Computed values

formula; space group; theory; result; expt.
C2F6Se; P21/m; DFT (LDA); computed smallest direct gap 2.837 eV; -
V-Mn compound VMn; Imma; DFT-r2SCAN; volume 11.7 Å³/atom; VMn (Pm-3m): volume = 12.19 Å³/atom (diffraction)